Computed values

Q: What does r2SCAN meta-GGA give for intermetallic Mn2CoNi (P4/mmm, #123)?
A: The density of states within about 0.2 eV of the Fermi energy is 0.412 states/eV per atom, the spin polarization P close to the Fermi level is 61.22 % and the highest spin moment of any atom is 3.482 Bohr magnetons.

Task: estimate the GGA-PBEsol result for titanium niobium silicide (TiNbSi2) (Pmm2, #25).
Answer: density of states within about 0.2 eV of the Fermi energy 0.586 states/eV per atom and average band velocity magnitude at E_F 4.519 10⁵ m/s

Task: estimate the GGA-PBE result for intermetallic Fe2Co3Ga (P4/mmm, #123) ((100)-plane biaxial strain: +3%).
Answer: density of states within about 0.2 eV of the Fermi energy 0.489 states/eV per atom, spin polarization P close to the Fermi level -26.25 % and highest spin moment of any atom 2.784 Bohr magnetons

Q: What does PBE+D3(BJ) give for face-centered tetragonal indium metal?
A: The density of states within about 0.2 eV of the Fermi energy is 0.477 states/eV per atom, the average band velocity magnitude at E_F is 14.56 10⁵ m/s, the C11 is 38.60 GPa, the C12 is 43.32 GPa, the C13 is 38.81 GPa and the C33 is 41.65 GPa.
Experimentally, In (I4/mmm) has a C11 of 45.4 GPa (body-centered tetragonal, single crystal, 298 K, adiabatic), a C12 of 39.5 GPa (single crystal, 293 K), a C13 of 40.51 GPa (tetragonal) and a C33 of 44.4 GPa (single crystal, 293 K).

Q: What does GGA-PBE give for NbMoSSe3 (P3m1, #156) (uniaxially strained by -1% along [1-100])?
A: The density of states within about 0.2 eV of the Fermi energy is 0.455 states/eV per atom.

Task: estimate the rSCAN result for intermetallic Al3Sn (P6_3/mmc, #194) (constrained to the Ti3Sn lattice).
Answer: density of states within about 0.2 eV of the Fermi energy 0.419 states/eV per atom

Q: What does r2SCAN meta-GGA give for NbWCN (P3m1, #156) ((0001)-plane biaxial strain: +0.75%)?
A: The density of states within about 0.2 eV of the Fermi energy is 0.116 states/eV per atom.

Q: What does r2SCAN+rVV10 give for intermetallic Au4In (P-6m2, #187)?
A: The density of states within about 0.2 eV of the Fermi energy is 0.279 states/eV per atom.

Task: estimate the r2SCAN+rVV10 result for Rh2CdSn (Fm-3m) (at 2.5 GPa).
Answer: density of states within about 0.2 eV of the Fermi energy 0.561 states/eV per atom and average band velocity magnitude at E_F 4.034 10⁵ m/s

Q: What does PBE+D3(BJ) give for Te (tellurium) (C2/m, #12) (remark: doubtful: the k-mesh, or the interpolation on it, may be too coarse)?
A: The density of states within about 0.2 eV of the Fermi energy is 0.296 states/eV per atom and the average band velocity magnitude at E_F is 6.326 10⁵ m/s.

Q: What does GGA-PBEsol give for intermetallic LaSnPb2 (P4/mmm, #123)?
A: The density of states within about 0.2 eV of the Fermi energy is 0.643 states/eV per atom.

Q: What does vdW-DF-cx give for tetragonal perovskite monostrontium ruthenate (I4/mcm, #140) ((001)-plane biaxial strain: -2.4%)?
A: The density of states within about 0.2 eV of the Fermi energy is 0.637 states/eV per atom, the spin polarization P close to the Fermi level is -9.77 % and the highest spin moment of any atom is 0.929 Bohr magnetons.
Experimentally, unstrained SrRuO3 (Pnma) has an ordered moment of 1.4 μB (for Ru, neutron powder diffraction).

Q: What does rev-vdW-DF2 give for intermetallic Ti2CoCu (P2_1/m, #11)?
A: The density of states within about 0.2 eV of the Fermi energy is 1.008 states/eV per atom.

Q: What does r2SCAN+rVV10 give for fcc gold?
A: The density of states within about 0.2 eV of the Fermi energy is 0.270 states/eV per atom, the average band velocity magnitude at E_F is 14.18 10⁵ m/s, the VRH shear modulus G is 20.69 GPa, the isotropic Young's modulus in the Voigt–Reuss–Hill (VRH) scheme is 59.59 GPa, the C11 is 181.6 GPa and the C12 is 157.9 GPa.
In the lab, Au (Fm-3m) shows a shear modulus of 28 GPa (hard), a Young's modulus of 80 GPa (fcc, 293 K), a C11 of 192.9 GPa (fcc, single crystal, 298 K) and a C12 of 163 GPa (fcc, 298 K).

Task: estimate the DFT-LDA result for L12 Fe3Ga (-2.4% strain along the [001] axis, no transverse cell relaxation).
Answer: density of states within about 0.2 eV of the Fermi energy 0.846 states/eV per atom, spin polarization P close to the Fermi level 4.86 %, highest spin moment of any atom 2.095 Bohr magnetons, ΔE vs. the undeformed cell 5.865 meV atom⁻¹ and uniaxial normal stress (compression negative) -5.977 GPa
Experiment gives unstrained Fe3Ga (Fm-3m) an ordered moment of 2.18 μB (for Fe, 298 K, site D).

Q: What does WC give for NiCu5Al2 (R-3m) (-2% biaxial strain in the (11-20) plane)?
A: The density of states within about 0.2 eV of the Fermi energy is 0.305 states/eV per atom, the ΔE vs. the undeformed cell is 10.46 meV atom⁻¹ and the average in-plane normal stress (+ tensile, − compressive) is -7.275 GPa.

Task: estimate the GGA-PBE result for intermetallic Co3Ni4Cu (P4mm, #99) (uniaxially strained by -1% along [100]).
Answer: density of states within about 0.2 eV of the Fermi energy 1.218 states/eV per atom, spin polarization P close to the Fermi level -72.58 %, highest spin moment of any atom 1.733 Bohr magnetons, ΔE vs. the undeformed cell 0.856 meV atom⁻¹ and uniaxial normal stress (compression negative) -2.618 GPa

Q: What does GGA-PBEsol give for Mn2Ir4HgGe (R-3m)?
A: The density of states within about 0.2 eV of the Fermi energy is 0.599 states/eV per atom, the spin polarization P close to the Fermi level is 87.02 % and the highest spin moment of any atom is 3.430 Bohr magnetons.

Q: What does r2SCAN meta-GGA give for intermetallic HfCd3 (I4/mmm, #139) (constrained to the HfAl3 lattice)?
A: The density of states within about 0.2 eV of the Fermi energy is 0.570 states/eV per atom.

Task: estimate the GGA-PBE result for calcium lanthanum manganese oxide (CaLaMn2O6) (Fm-3m, #225).
Answer: density of states within about 0.2 eV of the Fermi energy 0.135 states/eV per atom and highest spin moment of any atom 3.034 Bohr magnetons
When La0.5Ca0.5MnO3 (alloy, Pnma) is measured, the ordered moment is 3.83 μB (for Mn, 100 K, arrested ferromagnetic phase, cooled in 7 T, warmed in 3 T, neutron diffraction).

Q: What does r2SCAN+rVV10 give for MoVSSe3 (P3m1) (-2% biaxial strain in the (0001) plane)?
A: The density of states within about 0.2 eV of the Fermi energy is 0.155 states/eV per atom, the spin polarization P close to the Fermi level is -41.51 % and the highest spin moment of any atom is 0.964 Bohr magnetons.

Q: What does GGA-PBE give for rock-salt NbC (Fm-3m)?
A: The density of states within about 0.2 eV of the Fermi energy is 0.371 states/eV per atom and the average band velocity magnitude at E_F is 7.999 10⁵ m/s.

Task: estimate the DFT-LDA result for tin hydride (SnH2) (Fm-3m, #225).
Answer: density of states within about 0.2 eV of the Fermi energy 0.221 states/eV per atom and average band velocity magnitude at E_F 9.885 10⁵ m/s

Q: What does GGA-PBE give for MoReS4 (P-6m2)?
A: The density of states within about 0.2 eV of the Fermi energy is 0.556 states/eV per atom.

Task: estimate the GGA-PBEsol result for LiB (lithium monoboride) (P6_3/mmc, #194) (+2.25% shear deformation between [0001] and [1-100]).
Answer: density of states within about 0.2 eV of the Fermi energy 0.141 states/eV per atom, ΔE vs. the undeformed cell 0.130 meV atom⁻¹ and σ_shear 0.172 GPa

Q: What does SCAN give for intermetallic TiCoCuAl (P4mm, #99)?
A: The density of states within about 0.2 eV of the Fermi energy is 0.621 states/eV per atom and the average band velocity magnitude at E_F is 3.121 10⁵ m/s.

Q: What does rVV10 give for Ge2Al2Te5 (P-3m1, #164) (constrained to the Ge2Ga2Te5 lattice) (remark: doubtful)?
A: The density of states within about 0.2 eV of the Fermi energy is 0.119 states/eV per atom.

Task: estimate the GGA-PBE result for intermetallic CuPt (P4/mmm, #123) (+1.5% shear deformation between [100] and [001]).
Answer: density of states within about 0.2 eV of the Fermi energy 0.914 states/eV per atom, ΔE vs. the undeformed cell 0.820 meV atom⁻¹ and σ_shear 1.282 GPa

Task: estimate the DFT-LDA result for intermetallic TiNi2Cu (Fm-3m, #225).
Answer: density of states within about 0.2 eV of the Fermi energy 0.914 states/eV per atom and average band velocity magnitude at E_F 3.344 10⁵ m/s

Q: What does r2SCAN+rVV10 give for intermetallic CoNiAl2 (P4/mmm, #123)?
A: The density of states within about 0.2 eV of the Fermi energy is 0.534 states/eV per atom and the average band velocity magnitude at E_F is 3.946 10⁵ m/s.

Task: estimate the rVV10 result for intermetallic PtAg3Sn4 (P2/m, #10).
Answer: density of states within about 0.2 eV of the Fermi energy 0.369 states/eV per atom

Task: estimate the GGA-PBEsol result for orthorhombic PtSi (Pnma) (-1.5% biaxial strain in the (010) plane).
Answer: density of states within about 0.2 eV of the Fermi energy 0.222 states/eV per atom, ΔE vs. the undeformed cell 4.882 meV atom⁻¹ and average in-plane normal stress (+ tensile, − compressive) -3.701 GPa